Computed values

r2SCAN meta-GGA run on MgAgAs-type PtTiGe, neutral Pt-on-Ti antisite defect, 24-atom cell, from the pure elements (remark: doubtful: it includes the strain energy of another functional's geometry) finished: E_form = 4.2 eV
RPBE run on Sr-åkermanite (MgSr2Si2O7) (P-42_1m) (remark: doubtful: it includes the strain energy of another functional's geometry) finished: formation energy from the elements = -2.8 eV per atom [experiment: formation enthalpy = -3.3309 eV/atom (298 K)]
WC run on orthorhombic AlGaAs2 (Pmc2_1) finished: average volume per atom = 23 Å³ per atom
DFT (PBEsol) run on cubic ZnNiTa6 (Pm-3) (remark: doubtful) finished: average DOS within approximately ±0.4 eV of the Fermi level = 1.062 states/eV per atom
DFT (PBEsol) run on monoclinic GeSi2N4 (P2_1/m), (010) surface plane, 4.4 Å film finished: ionization potential (IP) = 6.0 eV
HSE06@PBE run on rhombohedral AlGaO3 (R3c) finished: calculated maximum gap around the Fermi energy = 5.685 eV, calculated energy separation between the highest filled and lowest empty states = 5.685 eV [experiment: AlGaO3 (alloy, R-3c): band gap = 6.45 eV (film, XPS energy-loss onset)]
DFT (PBE) run on D03 Fe3Si, (110) surface plane, 4.0 Å film finished: work function φ = 4.7 eV
DFT (PBE) run on hexagonal SnCu2Li (P6_3/mmc), (10-10) surface plane, 7.3 Å film finished: average DOS within approximately ±0.2 eV of the Fermi level = 0.461 states/eV per atom
r2SCAN+D3(BJ) run on trigonal ZrSeTe (P3m1) finished: average volume per atom = 28 Å³ per atom
r2SCAN meta-GGA run on monoclinic TaNb2TiC4 (P2/m), Sc-for-Ta substitution, 1 in 4 finished: substitution energy = -0.5 eV
PBE0@PBE run on zinc-blende ZnO, (110) surface plane, 9.8 Å film finished: ionization potential (IP) = 7.9 eV [experiment: ZnO (P63mc): ionisation energy = 7.92 eV]
DFT (PBEsol) run on alpha-quartz GeO2 (P3121), (0001) surface, 5.7 Å film finished: ionization potential (IP) = 8.2 eV
PBE+SOC run on orthorhombic GeTe (Pnma), (100) surface plane, 18.0 Å film finished: E_vac − E_CBM = 3.6 eV [experiment: GeTe (R3m): electron affinity = 4.2 eV (2e+20 carriers per cm³, from Al-Al2O3-GeTe junction, tunnelling)]
optB88-vdW run on monoclinic Sn4S7Se (Pm), freestanding sheet, 1 layer finished: calculated lowest direct band-gap energy E_dir = 1.325 eV
GLLB-SC run on ZnCd2Se2Te (P3m1), (11-20) surface, 6.6 Å film finished: calculated lowest direct band-gap energy E_dir = 2.707 eV
r2SCAN+SOC run on trigonal MoAlNb (P3m1), (11-20) surface plane, 9.0 Å film finished: work function φ = 4.4 eV
PBE+D3(BJ) run on rhombohedral TiZrHfSe6 (R3) finished: average volume per atom = 23 Å³ per atom
r2SCAN meta-GGA run on WTi3Te6S2, freestanding sheet finished: average DOS within approximately ±0.4 eV of the Fermi level = 0.515 states/eV per atom, spin polarization near EF = -1.28 %, largest local magnetic moment (spin contribution) = 0.568 Bohr magnetons
r2SCAN meta-GGA run on modified-fluorite RuO2, (110) surface plane, 5.1 Å film (remark: doubtful: it includes the strain energy of another functional's geometry) finished: surface energy per unit area = 2.0 J/m^2
DFT (PBEsol) run on Cd5S2SeTe2 (R3m), (11-20) surface, 8.7 Å film finished: E_vac − E_CBM = 4.2 eV
DFT-LDA run on epsilon-ZrH2 (I4/mmm), neutral Zr monovacancy, 24-atom cell, H-rich (remark: doubtful: it includes the strain energy of another functional's geometry) finished: E_form = 1.0 eV
HSE06 hybrid DFT run on Zn3S2Se (P3m1), (11-20) surface, 7.7 Å film finished: calculated lowest direct band-gap energy E_dir = 3.460 eV
HSE06@PBE run on 2H-SiC (P63mc) finished: calculated band-gap energy = 3.2 eV [experiment: band gap = 3.2 eV (2H)]
DFT (PBE) run on monoclinic GaAl2Sb3 (Cc) finished: average volume per atom = 30 Å³ per atom
PBEsol+D3(BJ) run on monoclinic ZnCdSeTe (Cm), neutral Zn monovacancy, under +2.25% of biaxial strain in the (11-20) plane (on the ordered crystal's own axes), 32-atom cell, from the pure elements finished: E_form = 2.1 eV
DFT-LDA run on orthorhombic InCdAg (Fmmm), (110) surface plane, 7.0 Å film finished: work function φ = 4.4 eV
AM05 run on orthorhombic PtF4 (Fdd2), (110) surface plane, 6.8 Å film (remark: doubtful: it includes the strain energy of another functional's geometry) finished: surface energy per unit area = 0.6 J/m^2
DFT (PBE) run on HfZr2Ti2N5 (I4/mmm) finished: calculated band-gap energy = 0.0 eV
rev-vdW-DF2 run on TiTe2 (R3m), sheet, 4 layers finished: ⟨dNN⟩ = 2.789 Å, thickness excluding van der Waals radii = 23.68 Å, mean interlayer d-spacing = 6.712 Å
DFT (PBEsol) run on orthorhombic PbMg (Pmma), (100) surface plane, 16.0 Å film (remark: doubtful: the cells may differ in a second way, such as a distortion that only some of them made, so their differences needn't come from the stated change) finished: work function φ = 3.8 eV
revPBE run on Hf3TiN2 (Amm2) (remark: doubtful: it includes the strain energy of another functional's geometry) finished: formation energy from the elements = -1.2 eV per atom
r2SCAN+SOC run on TaSiC2, thin (11-20)-oriented layer, about 10 Å thick (on the ordered crystal's own axes), with Zr for the outermost Ta finished: work function φ = 2.9 eV